InN5Sc4 in R-3m, No. 166 ((0001) plane strained biaxially by +3%, remaining dimensions unchanged) was studied in r2SCAN, where its mean NN distance equals 2.306 angstrom, its shortest bond length from In to its first coordination sphere equals 2.355 angstrom and its maximum distance from In to its first-shell neighbors equals 2.355 angstrom.
CdO2Sn in Cm, No. 8 (33% unlike-species pairs, Cm ordering) was studied in PBE+D3(BJ), where its density of states N(E) averaged over approximately EF ± 0.4 eV equals 0.084 states/eV per atom and its total energy with respect to the Cm configuration with 100% unlike-atom pairs equals 100.8 meV atom⁻¹.
Co3Ru2Si10 in I4/mmm was studied in PET-OMat-S (machine-learned potential), where its C44 equals 77.64 GPa, its Poisson's ratio from the Hill-averaged bulk and shear moduli equals 0.350, its aggregate compressional wave velocity VP equals 6.549 km s⁻¹, its isotropic aggregate VS equals 3.147 km s⁻¹ and its Debye temperature from elastic constants equals 438.9 K.
Within PBE, NTc in P63/mmc, No. 194 is found to have a length of lattice vector a of 2.807 angstrom, a c lattice constant of 5.668 angstrom, a density of 9.612 g/cm³, a mean NN distance of 2.153 angstrom and a minimum distance from Tc to any other atom of 2.153 angstrom.
YScGa2O6 in R3 (on the lattice of YScAl2O6) was studied in PBE, where its calculated energy band gap equals 3.93 eV.
Within PBEsol, a nanosheet of CaI6Mg2 is found to have a heat of formation of -1.44 eV atom⁻¹.
AsGa4N3 in P3m1, No. 156 was studied in PET-MAD-S 1.6 (machine-learned potential), where its volume equals 13.7 A^3/atom.
Within SevenNet-0 (machine-learned potential), Hf2IPSi2 in P4mm, No. 99 (remark: doubtful: it relaxed to a cell whose proportions differ from the given one's by over 8%) is found to have a heat of formation of -0.71 eV atom⁻¹.
A nanosheet of FePS3 was studied in PBE, where its E_vac − EF equals 5.17 eV.
anti-Ruddlesden-Popper Sr4Sb2O in I4/mmm was studied in SevenNet-l3i5 (machine-learned potential) (remark: without LO-TO splitting), where its highest-frequency Γ mode without LO–TO splitting equals 288 cm^-1.
Within MACE-MPA-0+D3(BJ) (machine-learned potential), α-BeI2 is found to have a volume of 32.2 A^3/atom. Experiment gives it a volume of 34.29 Å³/atom (diffraction).
Within LDA, KO6SV in P212121, No. 19 (remark: doubtful: the cell may not be fully relaxed) is found to have an average electron effective mass of 1.79 m0.
AlGa2P3 in Cm, No. 8 was studied in MACE-MPA-0 (machine-learned potential), where its heat of formation equals -0.49 eV atom⁻¹.
FeMoO5Pb in P-1, No. 2 was studied in PBE+U, where its heat of formation equals -1.80 eV atom⁻¹.
ThSn2O6 in P-31m was studied in r2SCAN, where its average electron effective mass equals 0.46 m0.
In3B4As3Sb4 in R3m was studied in PET-OMAD-S (machine-learned potential), where its frequency of the lowest Γ-point optical mode (negative values denote imaginary frequencies) equals 17.00 cm^-1.
Within LDA, HLiO in P4/nmm, No. 129 ((001) plane strained biaxially by +2%) is found to have a hole eff. mass (directional harmonic avg.) of 1.691 m0, a strain energy per atom of 1.553 meV atom⁻¹ and an average of the two in-plane principal stresses (tension taken as positive) of 1.579 GPa.
Nb2S3Se in P3m1 was studied in PBE+D3(BJ), where its density of states N(E) averaged over approximately EF ± 0.2 eV equals 0.880 states/eV per atom.
Within MS2, rhombohedral Sb is found to have a volume of 29.3 A^3/atom. As measured, it has a volume of 30.14 Å³/atom (diffraction).
Within LDA, wurtzite AsGa in P63mc, No. 186 (-2.25% axial strain in the [11-20] direction) is found to have an average electron effective mass of 0.03 m0. Experimentally, unstrained AsGa (zinc blende, F-43m) has an electron mass of 0.067 m_e (0 K).
ClMg2P in P-6m2, No. 187 was studied in PBE+D4 (remark: doubtful), where its hole eff. mass (directional harmonic avg.) equals 0.585 m0.
Cd3Ni4Si3 in Pm, No. 6 ((100) plane strained biaxially by +2.4%) was studied in PBEsol, where its volume equals 14.8 A^3/atom.
B32 AlLi was studied in SevenNet-l3i5 (machine-learned potential) (remark: without LO-TO splitting), where its highest-frequency Γ mode without LO–TO splitting equals 376 cm^-1.
4H-CSi in P63mc, No. 186 (under uniaxial strain of +2.4% in the [1-100] direction, other dimensions fixed) was studied in PBEsol, where its strain energy per atom equals 8.942 meV atom⁻¹ and its uniaxial normal stress (compression negative) equals 11.36 GPa.